Calculated properties

- Zr2TiO4 (Fmmm): LDA calculated E_g 0.00 eV
- BaZn2Sb2 (Pnma), (010) surface, 9.0 Å film: HSE06 calculated E_g 1.24 eV
- LaGa3Al (I4mm): rMS-RPBEl calculated E_g 0.00 eV
- SrMg2Ag4 (I4/mmm), (100) surface, 10.7 Å film: HISS calculated E_g 0.00 eV
- ZrCuSiP (P4/nmm), (100) surface, 7.1 Å film: r2SCAN calculated E_g 0.00 eV
- Zn2SSe (Pmn21): evGW@r²SCAN calculated E_g 3.35 eV
- BaSrSi (F-43m), (110) surface, 13.6 Å film: HSE06 calculated E_g 0.30 eV
- ErCo2Si2 (I4/mmm): PBEsol calculated E_g 0.00 eV
- AsNO (Cc): mBJ calculated E_g 4.37 eV
- GaSe2 (P-1): HISS calculated E_g 1.69 eV
- PdAgSn4 (P4/mmm): rev-vdW-DF2 calculated E_g 0.00 eV
- YbPtGe (Pnma), (010) surface, 6.5 Å film: HSE06 calculated E_g 0.00 eV; vs experimental value: bulk YbPtGe (Pnma): band gap 0 eV (a metal, no gap)
- AcAt3, (0001) thin film, about 12 Å thick: HSE06 calculated E_g 3.16 eV
- TiW2 (I4/mmm), (001) surface, 19.0 Å film: HSE06 calculated E_g 0.00 eV
- MgO3 (Aea2): HSE06 calculated E_g 5.37 eV
- Ag2GeSSe2 (Cmc21): HSE06 calculated E_g 1.12 eV